Calculated properties

| compound | symmetry | system | method | remark | result | measured |
|---|---|---|---|---|---|---|
| orthorhombic MgSiN2 | - | (010)-plane biaxial strain: -1% | HSE06+D4 | - | calculated minimum direct energy gap 6.016 eV | MgSiN2 (Pna21): smallest direct gap 6.35 eV (film, optical transmittance) |
| Li4Fe3NiO8 | No. 166 | - | PBE+U | - | largest local magnetic moment (spin contribution) 4.240 Bohr magnetons | - |
| Sb2Si2O7 | Fd-3m | - | RPBE | doubtful | mh* (harmonic average over directions) 1.996 m0 | - |
| ordered In0.5Al1.5O3 | No. 8 | - | RPBE | - | electron effective mass m* 0.35 m0 | - |
| TiSiO4 | Cmmm | -1.5% biaxial strain in the (001) plane | vdW-DF-cx | - | volume per atom 9.0 Å^3/atom | - |
| Pd4FePt3 | I4/mmm | on the lattice of Ni4FePt3 | PBEsol | doubtful | DOS at the Fermi level 1.018 states/eV per atom; spin polarization ratio near the Fermi energy -12.25 % | - |
| ZnNi3O4 | No. 166 | (0001)-plane biaxial strain: -2% | PBEsol+U | - | magnetic moment 0.00 μB per atom | - |
| TiC | No. 194 | (10-10)-plane biaxial strain: +2% | r2SCAN | - | density of electronic states g(E) within roughly 0.2 eV on either side of the Fermi level 0.100 states/eV per atom | - |